FeCoB₂ (No. 31) | PBE | density of states within about 0.4 eV of the Fermi level: 0.673 states/eV per atom | largest spin moment on one atom: 1.254 μB
SnSiCS, atomically thin sheet | LAK (remark: doubtful) | ionization energy: 4.20 eV
Cd₂MgZnS₂Se₂ (No. 156), 1 + 1 superlattice | MACE-MPA-0 (machine-learned potential) | volume: 25.9 Å³/atom
GaS, atomically thin sheet, two layers, turned 180°, S over Ga | HSE06@PBE | computed smallest direct gap: 3.211 eV
Fe₂Co₂PdPtNi₂ (No. 160), 1 + 1 superlattice | PBEsol | net moment: 1.39 μB/atom
TaVNb₂As₂P₂ (No. 25), 1 + 1 superlattice | PBE | volume: 16.4 Å³/atom
WVO₄ (No. 30) | r²SCAN | volume: 10.8 Å³/atom
SrGe₂ (No. 191) | PET-OMAD-S (machine-learned potential) | energy of formation: -0.50 eV/atom
HfSTe (No. 12) | r²SCAN+D3(BJ) | volume: 27.1 Å³/atom
VSnSe₂S₂ (No. 6), 1 + 1 superlattice | LDA | volume: 20.6 Å³/atom
HfZrCoP (Pm), 1 + 1 superlattice | MACE-MPA-0 (machine-learned potential) | energy of formation: -0.94 eV/atom
MoSeTe, sheet, two layers, parallel, Te over Mo | r²SCAN (remark: doubtful) | electron affinity: 4.94 eV
ZrSSe (No. 156) | rev-vdW-DF2 | elastic constant C44: 12.09 GPa
CsSnClI₂ (No. 123) | PBE | mean electron mass: 0.11 m_e
HgZnSiSe₄ (No. 82) | PBEsol | energy of formation: -0.42 eV/atom
diamond cubic Si | GFN1-xTB (tight binding) | volume: 22.0 Å³/atom; vs lab value: volume 20.02 Å³/atom (298 K, diffraction)
PdCo₂Pt (No. 12) | PBEsol | mean distance from Pd to its 12 nearest neighbours: 2.637 Å
CoPtCu (No. 44) | PBEsol | volume: 12.4 Å³/atom
HfZrSiGeO₈ (No. 82), 1 + 1 superlattice | SevenNet-l3i5 (machine-learned potential) | elastic constant C44: 70.24 GPa | highest zone-centre vibration of the computed cell: 811.2 cm⁻¹ | Poisson's ratio (Hill average): 0.327 | longitudinal speed of sound in a polycrystal: 7.096 km/s | transverse speed of sound in a polycrystal: 3.597 km/s | elastic Debye temperature: 550.7 K
Cd₂MnNiO₄ (No. 156), 2 + 2 superlattice | PBE (remark: not the ground state) | net moment: 0.84 μB/atom
CaLa (P4/mmm), 3 + 3 superlattice | PBEsol | volume: 37.1 Å³/atom
Sn₂Ge₂SSeTe₂ (No. 6), 4 + 4 superlattice | rev-vdW-DF2 | density: 5.673 g/cm³ | mean distance to the nearest neighbour: 2.713 Å | lattice constant a: 4.612 Å | lattice constant b: 4.137 Å | lattice constant c: 22.98 Å | β of the conventional cell: 90.38 °
cubic BaZrO3 (Pm-3m) | rigid-ion Morse (force field) | volume: 14.8 Å³/atom; vs lab value: volume 14.73 Å³/atom (diffraction)
Nb4CNO2 (R-3m), 1 + 1 superlattice | PBEsol | volume: 11.1 Å³/atom
Mn2Fe2CoNi (P4mm), 1 + 1 superlattice | r²SCAN (remark: doubtful: it includes the strain energy of another functional's geometry) | energy of formation: 0.03 eV/atom
MgZnPI (No. 6), 1 + 1 superlattice | PBEsol | energy of formation: -0.49 eV/atom
Y₂TlInO₂Se₂ (No. 25), 1 + 1 superlattice | PBE | energy of formation: -1.64 eV/atom
AgAuO (No. 67) | PBEsol | lattice constant a: 6.367 Å | lattice constant b: 7.594 Å | lattice constant c: 4.242 Å | density: 10.39 g/cm³ | mean distance to the nearest neighbour: 2.034 Å | mean distance from Ag to its 2 nearest neighbours: 2.106 Å
alpha2-Ti₃Ga | revPBE (remark: doubtful: it includes the strain energy of another functional's geometry) | energy of formation: -0.28 eV/atom
Ag (Fm-3m) | PBE (remark: doubtful) | density of states within about 0.4 eV of the Fermi level: 0.273 states/eV per atom
SrCaN (P2/m), 1 + 1 superlattice | WC (remark: doubtful: it includes the strain energy of another functional's geometry) | energy of formation: -0.76 eV/atom
ScY₂GaN₄ (No. 166) | r²SCANh | computed band gap: 1.57 eV